Simulation summary

[WC] Zr2Ni2GeSi in P4mm: density of states within about 0.2 eV of the Fermi level = 0.570 states/eV per atom
[r2SCAN] Cu3PSe4 in P-43m: density of states within about 0.2 eV of the Fermi level = 0.323 states/eV per atom
[PBEsol] CoNiZnSi (cobalt nickel zinc silicide) in F-43m: density of states within about 0.2 eV of the Fermi level = 0.749 states/eV per atom, mean Fermi velocity = 3.685 10⁵ m/s, spin polarisation near the Fermi level = -12.81 %, largest spin moment on one atom = 0.233 μB
[PBEsol] Ba2RuRhSi2 (barium ruthenium rhodium silicide) in P-4m2: density of states within about 0.2 eV of the Fermi level = 0.672 states/eV per atom, shear modulus (Hill average) = 20.34 GPa, Young's modulus (Hill average) = 48.51 GPa, elastic constant C11 = 123.9 GPa, elastic constant C12 = 44.73 GPa, elastic constant C13 = 10.64 GPa
[r2SCAN+rVV10] intermetallic Rh7Al in Fm-3m: density of states within about 0.2 eV of the Fermi level = 0.930 states/eV per atom
[SCAN+rVV10] Ra2LaMoO6 in Fm-3m, -1.5% biaxial strain in the (001) plane: density of states within about 0.2 eV of the Fermi level = 0.390 states/eV per atom, energy relative to the unstrained cell = 7.415 meV/atom, mean in-plane stress, positive in tension = -4.822 GPa
[HISS+SOC] intermetallic NbPt in Pmma: density of states within about 0.2 eV of the Fermi level = 0.636 states/eV per atom, mean Fermi velocity = 4.657 10⁵ m/s
[PBEsol] Hf3ZrC4 in Pmmm: density of states within about 0.2 eV of the Fermi level = 0.137 states/eV per atom, shear modulus (Hill average) = 186.1 GPa, Young's modulus (Hill average) = 447.5 GPa, Poisson's ratio (Hill average) = 0.202, longitudinal speed of sound in a polycrystal = 6.628 km/s, transverse speed of sound in a polycrystal = 4.050 km/s
[PBEsol] SbGa3NAs3 in Pm: density of states within about 0.2 eV of the Fermi level = 0.152 states/eV per atom, shear modulus (Hill average) = 25.49 GPa, Young's modulus (Hill average) = 67.12 GPa, Poisson's ratio (Hill average) = 0.317, longitudinal speed of sound in a polycrystal = 4.067 km/s, transverse speed of sound in a polycrystal = 2.106 km/s
[AM05] intermetallic PtAu2In in I-4m2: density of states within about 0.2 eV of the Fermi level = 0.332 states/eV per atom, mean Fermi velocity = 9.017 10⁵ m/s
[LDA] intermetallic Zr2AlIn in I4/mmm: density of states within about 0.2 eV of the Fermi level = 0.683 states/eV per atom, mean Fermi velocity = 4.349 10⁵ m/s
[vdW-DF2] intermetallic CaMg2Ag2 in I4/mmm, (100)-plane biaxial strain: +2%: density of states within about 0.2 eV of the Fermi level = 0.525 states/eV per atom, energy relative to the unstrained cell = 3.482 meV/atom, mean in-plane stress, positive in tension = 0.944 GPa
[r2SCAN+rVV10] intermetallic Ta4Nb3W in P4/mmm: density of states within about 0.2 eV of the Fermi level = 1.222 states/eV per atom
[PBEsol] Pt6CuSb in Fm-3m (remark: doubtful: the average over energy may be far from the value at the Fermi level itself, and can even change the other way): density of states within about 0.2 eV of the Fermi level = 0.729 states/eV per atom
[MS-PBEl] intermetallic YScTa in I4mm: density of states within about 0.2 eV of the Fermi level = 1.121 states/eV per atom, mean Fermi velocity = 2.747 10⁵ m/s
[r2SCAN+SOC] intermetallic WMo2 in P-1, (010)-plane biaxial strain: +3%: density of states within about 0.2 eV of the Fermi level = 0.529 states/eV per atom, energy relative to the unstrained cell = 40.90 meV/atom, mean in-plane stress, positive in tension = 13.23 GPa
[HSE06] intermetallic LaNiCu2 in R-3m, lattice parameters set to SrNiCu2 values: density of states within about 0.2 eV of the Fermi level = 0.677 states/eV per atom, mean Fermi velocity = 3.001 10⁵ m/s
[HSE06] HfCuGaAl in Pmmm: density of states within about 0.2 eV of the Fermi level = 0.244 states/eV per atom, mean Fermi velocity = 8.389 10⁵ m/s, shear modulus (Hill average) = 75.74 GPa, Young's modulus (Hill average) = 187.5 GPa, Poisson's ratio (Hill average) = 0.238, longitudinal speed of sound in a polycrystal = 5.007 km/s
[PBEsol] intermetallic Mo2CuGa in Pmmm, lattice parameters set to V2CuGa values: density of states within about 0.2 eV of the Fermi level = 0.515 states/eV per atom, mean Fermi velocity = 5.611 10⁵ m/s, Drude plasma energy (mean over directions) = 6.526 eV, resistivity times mean free path, ρλ (mean over directions) = 8.013 10⁻¹⁶ Ω m²
[MS-B86bl] intermetallic ZrRhPtAu in Pmmm: density of states within about 0.2 eV of the Fermi level = 0.100 states/eV per atom
[BLYP] intermetallic TiAgAl5 in P4/mmm: density of states within about 0.2 eV of the Fermi level = 0.406 states/eV per atom
[r2SCAN] W4TiC5 (tungsten titanium carbide) in P-6m2 (remark: doubtful: two programs disagree under PBEsol): density of states within about 0.2 eV of the Fermi level = 0.285 states/eV per atom, largest spin moment on one atom = 0.380 μB
[PBEsol] Heusler TiCo2Al, -1% uniaxial strain parallel to [110]: density of states within about 0.2 eV of the Fermi level = 0.500 states/eV per atom, mean Fermi velocity = 2.954 10⁵ m/s, spin polarisation near the Fermi level = 55.10 %, largest spin moment on one atom = 0.568 μB, energy relative to the unstrained cell = 1.069 meV/atom, uniaxial stress, positive in tension = -2.776 GPa; vs lab value: unstrained TiCo2Al (Fm-3m): ordered moment = 0.35 μB (for Co)
[HSE06] intermetallic TaRuNiCu in Pmmm: density of states within about 0.2 eV of the Fermi level = 0.139 states/eV per atom, shear modulus (Hill average) = 107.5 GPa, Young's modulus (Hill average) = 280.2 GPa, Poisson's ratio (Hill average) = 0.303, longitudinal speed of sound in a polycrystal = 5.461 km/s, transverse speed of sound in a polycrystal = 2.904 km/s
[r2SCAN+rVV10] V2SSeTe2 in R3m: density of states within about 0.2 eV of the Fermi level = 0.203 states/eV per atom, spin polarisation near the Fermi level = 82.48 %, largest spin moment on one atom = 1.199 μB
[r2SCAN] intermetallic Ca2AgAu in Amm2: density of states within about 0.2 eV of the Fermi level = 0.571 states/eV per atom, mean Fermi velocity = 5.272 10⁵ m/s, Drude plasma energy (mean over directions) = 4.747 eV, resistivity times mean free path, ρλ (mean over directions) = 14.35 10⁻¹⁶ Ω m²
[HISS] LuTiGe in P4/nmm: density of states within about 0.2 eV of the Fermi level = 0.594 states/eV per atom
[rMS-RPBEl] IrWO5 (iridium tungsten oxide) in Amm2: density of states within about 0.2 eV of the Fermi level = 0.246 states/eV per atom
[vdW-DF-cx] Sn2Pb3Si3 (tin lead silicide) in Cmm2, (001)-plane biaxial strain: -1%: density of states within about 0.2 eV of the Fermi level = 0.193 states/eV per atom, energy relative to the unstrained cell = 1.140 meV/atom, mean in-plane stress, positive in tension = -0.563 GPa
[r2SCAN] Ca2Pb3Bi2O2 (calcium lead bismuth oxide) in P-4m2: density of states within about 0.2 eV of the Fermi level = 0.042 states/eV per atom
[HSE06] Ga2NSb in Pmc21, +2.4% uniaxial strain parallel to [100]: density of states within about 0.2 eV of the Fermi level = 0.111 states/eV per atom, energy relative to the unstrained cell = 2.956 meV/atom, uniaxial stress, positive in tension = 2.308 GPa
[HSE06+D3(BJ)] TaZrMoS6 (tantalum zirconium molybdenum sulfide) in P3m1: density of states within about 0.2 eV of the Fermi level = 0.221 states/eV per atom